First-principles data

PbI<sub>2</sub>Cl<sub>2</sub> [C2/c]
functional: r2SCAN+rVV10
crystallographic density D<sub>x</sub>: 4.75 g cm⁻³
E<sub>compound</sub> − E<sub>competing</sub> phases: 325 meV/atom
cohesive energy E<sub>c</sub>: 2.28 eV/atom

La2Rh2Au [Cmmm]
functional: r²SCAN
enthalpy of formation: -0.80 eV/atom

ThMnSi2 [Cmcm]
functional: r²SCAN
max. atomic moment: 3.04 μB
saturation magnetisation μ_0M_s: 0.00 T
modulus of the electron spin polarization P(E<sub>F</sub>): 0.00 %
E(lowest non-FM order) − E(FM): -21 meV per magnetic atom

kolbeckite (ScPO<sub>4</sub>·2H<sub>2</sub>O)
functional: r2SCAN+rVV10
enthalpy of formation: -2.13 eV/atom
experiment: formation enthalpy = -2421 kJ/mol for ScPO4(H2O)2 (298 K)

Zr<sub>2</sub>TcAl<sub>3</sub>(21-30) slab [P6<sub>3</sub>/mmc]
functional: r²SCAN
vacuum work function: 3.91 eV

LiAuS [Fddd]
functional: the RPA on formation and cohesion (on r2SCAN's orbitals)
atomisation energy per atom within the random phase approximation (RPA): 3.27 eV/atom
E<sub>f</sub> (RPA): -0.785 eV/atom

Li<sub>4</sub>(OH)<sub>3</sub>Br [P2<sub>1</sub>/m]
functional: r²SCAN
crystallographic density D<sub>x</sub>: 2.00 g cm⁻³
E<sub>compound</sub> − E<sub>competing</sub> phases: -17 meV/atom
cohesive energy E<sub>c</sub>: 3.78 eV/atom
experiment: Li4(OH)3Br (phase not stated): density = 1.85 g/cm³ (solid close to the peritectic temperature of 289 C)

InGa<sub>2</sub>AlO<sub>6</sub> [P-1]
functional: r²SCAN
crystallographic density D<sub>x</sub>: 5.70 g cm⁻³
E<sub>compound</sub> − E<sub>competing</sub> phases: 23 meV/atom
cohesive energy E<sub>c</sub>: 5.18 eV/atom

Co<sub>2</sub>P<sub>2</sub>O<sub>7</sub> [P2<sub>1</sub>/c]
functional: r2SCAN+U
crystallographic density D<sub>x</sub>: 4.09 g cm⁻³
E<sub>compound</sub> − E<sub>competing</sub> phases: -15 meV/atom

α-BaZn<sub>2</sub>As<sub>2</sub> [Pnma]
functional: r²SCAN
volume per atom: 23.2 Å3/atom
experiment: volume = 23.19 Å³/atom (diffraction)

Fe2Pt [I41/amd], (114) surface
functional: r²SCAN
surface energy: 2.08 J/m2

GaSiAs [Imm2]
functional: HSE06
calculated bandgap energy: 1.51 eV